Simulation summary

Nb3Ru [Cmcm]
functional: DFT (PBEsol)
energy of formation: -0.20 eV/atom

intermetallic Y₃PdZn₂ [P4/mmm]
functional: DFT (PBEsol)
density of states within about 0.4 eV of the Fermi level: 0.687 states/eV per atom

calcium hafnium titanium antimonide (Ca₂HfTiSb₄) [P2/m], superlattice period 1 + 1
functional: hybrid DFT (HSE06)
remark: doubtful: it includes the strain energy of another functional's geometry
energy of formation: -0.80 eV/atom

Ba2ScBiN6 [P4/mmm], 1 + 1 superlattice
functional: PET-MAD-S 1.6 (machine-learned potential)
volume: 16.0 Å³/atom

gold manganese rhodium sulfide (Au₂MnRhS₄) [P2], superlattice period 1 + 1
functional: HISS
remark: doubtful: the cell isn't fully relaxed
net moment: 0.50 μB/atom

cobalt palladium nickel germanide (CoPdNi₆Ge₄) [P4mm], superlattice period 2 + 2
functional: DFT (PBEsol)
energy of formation: -0.33 eV/atom

NiPdAl [P4/mbm], 1 + 1 superlattice
functional: DFT (PBEsol)
energy of formation: -0.40 eV/atom

Sr2Au [Fm-3m]
functional: WC
remark: doubtful: it includes the strain energy of another functional's geometry
energy of formation: -0.49 eV/atom

GaIn₃S₂SeTe [Pm], superlattice period 1 + 1
functional: DFT (PBEsol)
hole mass (harmonic mean over directions): 0.429 m_e

CHf₆N [P312]
functional: MS-B86bl
remark: doubtful: it includes the strain energy of another functional's geometry
energy of formation: -0.68 eV/atom

intermetallic CoNiCuAl₃ [Pmma], superlattice period 2 + 2
functional: DFT (PBEsol)
energy of formation: -0.51 eV/atom

titanium cobalt silicide (TiCoSi) [Pnma]
functional: DFT (r2SCAN)
lattice constant a: 6.095 Å
lattice constant b: 3.692 Å
lattice constant c: 6.820 Å
density: 5.837 g/cm³
mean distance to the nearest neighbour: 2.379 Å
mean distance from Si to its 9 nearest neighbours: 2.467 Å
expt.: a = 6.1 Å (powder, Guinier X-ray diffraction, on the paper's own axes)

Li₂S₃Si [Cc]
functional: DFT (LDA)
mean electron mass: 0.47 m_e

Hg₂InLiS₂Se₂ [P4̄], superlattice period 2 + 2
functional: DFT (PBEsol)
mean electron mass: 0.10 m_e

intermetallic Ca₂Pt₂Al [Immm]
functional: PET-OMAD-S (machine-learned potential)
energy of formation: -0.97 eV/atom

intermetallic NdCo₂In [Pmma]
functional: PBEsol+DMFT
largest lasting moment of a d shell in the paramagnet: 0.644 μB
largest instantaneous moment of a d shell: 1.547 μB

Ba2Sr2Pt2AuZn [P3m1], 4 + 4 superlattice
functional: PET-OMat-S (machine-learned potential)
energy of formation: -0.60 eV/atom

GdH3 [P63/mmc]
functional: WC
net moment: 1.75 μB/atom

C₂Hf₂SSeZr₂ [P3m1], superlattice period 2 + 2
functional: DFT (PBEsol)
energy of formation: -1.38 eV/atom

BrClH₂O₂PbSr [P3m1], superlattice period 1 + 1
functional: DFT (LDA)
energy of formation: -1.91 eV/atom

intermetallic MgCd₂Ga [Cmcm]
functional: DFT (PBEsol)
remark: doubtful: differences from other cells or methods may come from unequal k-meshes, smearings or other settings
lattice constant a: 3.137 Å
lattice constant b: 11.10 Å
lattice constant c: 9.204 Å
mean distance to the nearest neighbour: 2.900 Å
mean distance from Ga to its 11 nearest neighbours: 2.967 Å

CdHgSe2 [P-4m2], 1 + 1 superlattice
functional: Stillinger-Weber (force field)
volume: 27.9 Å³/atom

intermetallic Ti₄CrMoCo₂ [P4/mmm], superlattice period 1 + 1
functional: HSEsol
net moment: 0.45 μB/atom

intermetallic FeNiPd₃Au [Pmmm], superlattice period 1 + 1
functional: PET-OMat-S (machine-learned potential)
bulk modulus: 154 GPa